We ran r²SCAN on rock-salt AlAs in Fm-3m and found that its mean atomic volume is 18.2 Å^3/atom. As measured, AlAs (F-43m) has a volume of 22.67 Å³/atom (diffraction).